Volume: calculated and measured

W3C15As2O15 (P-1)
- calculated, r2SCAN+rVV10: 16.13 Å³/atom
- experiment: 17.04 Å³/atom (diffraction)

NaVO3 (Pnma)
- calculated, PBE: 14.72 Å³/atom
- calculated, r²SCAN: 14.56 Å³/atom
- experiment: 13.85 Å³/atom (diffraction)

C4H14MoN2S4 (P-1)
- calculated, r2SCAN+rVV10: 11.62 Å³/atom
- experiment: 11.95 Å³/atom (293 K, diffraction)

Ca7CuPt2O12 (C2)
- calculated, r2SCAN+rVV10: 12.4 Å³/atom
- calculated, r²SCAN: 12.55 Å³/atom
- experiment: 12.37 Å³/atom (diffraction)

C11H10O3N2S (Cm)
- calculated, r2SCAN+rVV10: 9.5 Å³/atom
- experiment: 10.10 Å³/atom (293 K, diffraction)

C9H8BrIOSe (P21)
- calculated, r2SCAN+rVV10: 13 Å³/atom
- experiment: 13.95 Å³/atom (293 K, diffraction)

PrFe2Ge2 (I4/mmm)
- calculated, PBEsol: 15.86 Å³/atom
- calculated, r²SCAN: 17.79 Å³/atom
- experiment: 17.33 Å³/atom (diffraction)
- experiment: 17.34 Å³/atom (diffraction)

eta-Fe5Si3
- calculated, PBEsol: 10.96 Å³/atom
- calculated, PBE: 11.36 Å³/atom
- calculated, r²SCAN: 11.42 Å³/atom
- experiment: 11.58 Å³/atom (diffraction)

La2Co2O3Se2 (I4/mmm)
- calculated, r²SCAN: 16.97 Å³/atom
- experiment: 16.73 Å³/atom (10 K, diffraction)
- experiment: 16.95 Å³/atom (diffraction)
- experiment: 16.84 Å³/atom (300 K, diffraction)

K2S5 (P212121)
- calculated, r2SCAN+rVV10: 25.4 Å³/atom
- experiment: 26.66 Å³/atom (diffraction)

C12H6Cl4 (C2/c)
- calculated, r2SCAN+rVV10: 12.63 Å³/atom
- experiment: 13.50 Å³/atom (296 K, diffraction)

C16H18Cl2N4 (P-1)
- calculated, r2SCAN+rVV10: 9.48 Å³/atom
- experiment: 10.34 Å³/atom (295 K, diffraction)
- experiment: 9.95 Å³/atom (110 K, diffraction)

Ba2CaC6O6N6 (R-3)
- calculated, r²SCAN: 12.36 Å³/atom
- calculated, HSE06+D3: 12.05 Å³/atom
- experiment: 12.32 Å³/atom (153 K, diffraction)

C6H16I2N2Pt (C2/c)
- calculated, r2SCAN+rVV10: 10.64 Å³/atom
- experiment: 10.77 Å³/atom (100 K, diffraction)

LaSb3O9 (P21/m)
- calculated, r²SCAN: 12.93 Å³/atom
- experiment: 13.25 Å³/atom (293 K, diffraction)

C7H5ClN2O2 (P-1)
- calculated, r2SCAN+rVV10: 11.09 Å³/atom
- experiment: 12.06 Å³/atom (298 K, diffraction)